First-principles data

- Cu4O3 in I4_1/amd, tetragonal, T = 600 K: r2SCAN κL 6.6 W/m-K, monoisotopic lattice thermal conductivity 6.7 W/m-K, polycrystalline lattice thermal conductivity (100 nm grain size) 5.1 W/m-K, thermal diffusivity α (lattice only) 2.0 mm²/s, constant-volume volumetric heat capacity ρc_v 3.29 MJ/(m³ K), mode-heat-capacity-weighted average anharmonic linewidth as a percentage of frequency 2.9
- ordered Mg0.75Zn0.25O in Pm-3m, cubic, T = 300 K: r2SCAN κL 23 W/m-K, monoisotopic lattice thermal conductivity 24 W/m-K, polycrystalline lattice thermal conductivity (100 nm grain size) 11 W/m-K, thermal diffusivity α (lattice only) 6.8 mm²/s, constant-volume volumetric heat capacity ρc_v 3.38 MJ/(m³ K), mode-heat-capacity-weighted average anharmonic linewidth as a percentage of frequency 1.5
- monazite-type YPO4, T = 300 K: r2SCAN κL along a 3.9 W/m-K, κL,b 3.8 W/m-K, κL along c 3.7 W/m-K; vs experiment: YPO4 (I41/amd): thermal conductivity = 12.02 W/(m K) (polycrystal, 98% dense, 293 K, from thermal diffusivity and specific heat)
- Rb3Ce2YTe6 in C2/m, monoclinic, T = 300 K: r2SCAN+rVV10 κL 2.3 W/m-K, monoisotopic lattice thermal conductivity 2.3 W/m-K, polycrystalline lattice thermal conductivity (100 nm grain size) 1.8 W/m-K, thermal diffusivity α (lattice only) 2.2 mm²/s, constant-volume volumetric heat capacity ρc_v 1.05 MJ/(m³ K), mode-heat-capacity-weighted average anharmonic linewidth as a percentage of frequency 1.4
- Zn2Sn3O8 in P6_3mc, hexagonal, T = 600 K: r2SCAN κL 3.8 W/m-K, monoisotopic lattice thermal conductivity 3.8 W/m-K, polycrystalline lattice thermal conductivity (100 nm grain size) 3.0 W/m-K, thermal diffusivity α (lattice only) 1.2 mm²/s, constant-volume volumetric heat capacity ρc_v 3.18 MJ/(m³ K), mode-heat-capacity-weighted average anharmonic linewidth as a percentage of frequency 3.6
- lautite (CuAsS) in Pnma, orthorhombic, T = 600 K: r2SCAN κL along a 3.5 W/m-K, κL,b 4.3 W/m-K, κL along c 3.6 W/m-K
- double perovskite Ca2FeOsO6, T = 600 K: r2SCAN+U κL 3.0 W/m-K, monoisotopic lattice thermal conductivity 3.0 W/m-K, polycrystalline lattice thermal conductivity (100 nm grain size) 2.6 W/m-K, thermal diffusivity α (lattice only) 0.88 mm²/s, constant-volume volumetric heat capacity ρc_v 3.40 MJ/(m³ K), mode-heat-capacity-weighted average anharmonic linewidth as a percentage of frequency 5.3
- Rb2Zn3S4 in Ibam, orthorhombic, T = 300 K: r2SCAN κL along a 1.8 W/m-K, κL,b 1.6 W/m-K, κL along c 1.1 W/m-K
- Nd2S3 in Pnma, at 600 K: r2SCAN κL 1.4 W/m-K, monoisotopic lattice thermal conductivity 1.4 W/m-K, polycrystalline lattice thermal conductivity (100 nm grain size) 1.2 W/m-K, thermal diffusivity α (lattice only) 0.84 mm²/s, constant-volume volumetric heat capacity ρc_v 1.70 MJ/(m³ K), mode-heat-capacity-weighted average anharmonic linewidth as a percentage of frequency 4.4
- AlVO3 in P21/m, at 600 K: r2SCAN+U κL 11 W/m-K, monoisotopic lattice thermal conductivity 11 W/m-K, polycrystalline lattice thermal conductivity (100 nm grain size) 8.2 W/m-K, thermal diffusivity α (lattice only) 3.3 mm²/s, constant-volume volumetric heat capacity ρc_v 3.44 MJ/(m³ K), mode-heat-capacity-weighted average anharmonic linewidth as a percentage of frequency 2.5
- CaMg2VF8 in Cmmm, orthorhombic, T = 600 K: r2SCAN+U κL 4.6 W/m-K, monoisotopic lattice thermal conductivity 4.6 W/m-K, polycrystalline lattice thermal conductivity (100 nm grain size) 4.1 W/m-K, thermal diffusivity α (lattice only) 1.4 mm²/s, constant-volume volumetric heat capacity ρc_v 3.17 MJ/(m³ K), mode-heat-capacity-weighted average anharmonic linewidth as a percentage of frequency 5.3
- YAlIrO6 in P-31c, trigonal, T = 600 K: r2SCAN κL along a 4.6 W/m-K, κL,b 4.6 W/m-K, κL along c 3.5 W/m-K
- Sr3P2S8 in R-3c, rhombohedral, T = 300 K: r2SCAN+rVV10 κL 0.74 W/m-K, monoisotopic lattice thermal conductivity 0.74 W/m-K, polycrystalline lattice thermal conductivity (100 nm grain size) 0.66 W/m-K, thermal diffusivity α (lattice only) 0.53 mm²/s, constant-volume volumetric heat capacity ρc_v 1.40 MJ/(m³ K), mode-heat-capacity-weighted average anharmonic linewidth as a percentage of frequency 4.4
- Ba2CoWO6 in Fm-3m, at 600 K: r2SCAN+U κL 3.0 W/m-K, monoisotopic lattice thermal conductivity 3.0 W/m-K, polycrystalline lattice thermal conductivity (100 nm grain size) 2.5 W/m-K, thermal diffusivity α (lattice only) 1.0 mm²/s, constant-volume volumetric heat capacity ρc_v 2.91 MJ/(m³ K), mode-heat-capacity-weighted average anharmonic linewidth as a percentage of frequency 3.9
- ZnGa2O4 in Imma, orthorhombic, T = 300 K: r2SCAN κL along a 20 W/m-K, κL,b 21 W/m-K, κL along c 19 W/m-K; vs experiment: ZnGa2O4 (Fd-3m): thermal conductivity = 22.9 W/(m K) (single crystal, 295 K, 2-omega method), thermal conductivity = 22.1 W/(m K) (single crystal, 295 K, laser flash diffusivity)
- Li5TaO5 in C2/c, monoclinic, T = 300 K: r2SCAN κL along a 3.5 W/m-K, κL,b 3.5 W/m-K, κL along c 3.3 W/m-K
- SrIn2Se4 in Cccm, at 600 K: r2SCAN+rVV10 κL along a 1.3 W/m-K, κL,b 0.70 W/m-K, κL along c 0.75 W/m-K
- KAlTe2 in I4/mcm, tetragonal, T = 300 K: r2SCAN+rVV10 κL along a 1.2 W/m-K, κL,b 1.2 W/m-K, κL along c 4.7 W/m-K
- perovskite-type CuTa2O6 in Pmmm, orthorhombic, T = 600 K: r2SCAN κL 4.7 W/m-K, monoisotopic lattice thermal conductivity 4.7 W/m-K, polycrystalline lattice thermal conductivity (100 nm grain size) 4.0 W/m-K, thermal diffusivity α (lattice only) 1.4 mm²/s, constant-volume volumetric heat capacity ρc_v 3.24 MJ/(m³ K), mode-heat-capacity-weighted average anharmonic linewidth as a percentage of frequency 4.6
- RbMnSb in P4/nmm, tetragonal, T = 300 K: r2SCAN+rVV10 κL along a 4.4 W/m-K, κL,b 4.4 W/m-K, κL along c 1.4 W/m-K
- perovskite YGaO3, T = 600 K: r2SCAN κL 3.8 W/m-K, monoisotopic lattice thermal conductivity 3.8 W/m-K, polycrystalline lattice thermal conductivity (100 nm grain size) 3.1 W/m-K, thermal diffusivity α (lattice only) 1.1 mm²/s, constant-volume volumetric heat capacity ρc_v 3.53 MJ/(m³ K), mode-heat-capacity-weighted average anharmonic linewidth as a percentage of frequency 5.2
- BaMnB2O5 in P2_1/c, monoclinic, T = 300 K: r2SCAN+U κL along a 2.6 W/m-K, κL,b 2.3 W/m-K, κL along c 2.4 W/m-K
- Ba6TeSe2S3 in C2/m, monoclinic, T = 300 K: r2SCAN+rVV10 κL 3.4 W/m-K, monoisotopic lattice thermal conductivity 3.4 W/m-K, polycrystalline lattice thermal conductivity (100 nm grain size) 2.1 W/m-K, thermal diffusivity α (lattice only) 3.0 mm²/s, constant-volume volumetric heat capacity ρc_v 1.14 MJ/(m³ K), mode-heat-capacity-weighted average anharmonic linewidth as a percentage of frequency 1.9
- alpha-P3N5 in C2/c, monoclinic, T = 300 K: r2SCAN κL 9.9 W/m-K, monoisotopic lattice thermal conductivity 9.9 W/m-K, polycrystalline lattice thermal conductivity (100 nm grain size) 7.6 W/m-K, thermal diffusivity α (lattice only) 5.4 mm²/s, constant-volume volumetric heat capacity ρc_v 1.82 MJ/(m³ K), mode-heat-capacity-weighted average anharmonic linewidth as a percentage of frequency 1.5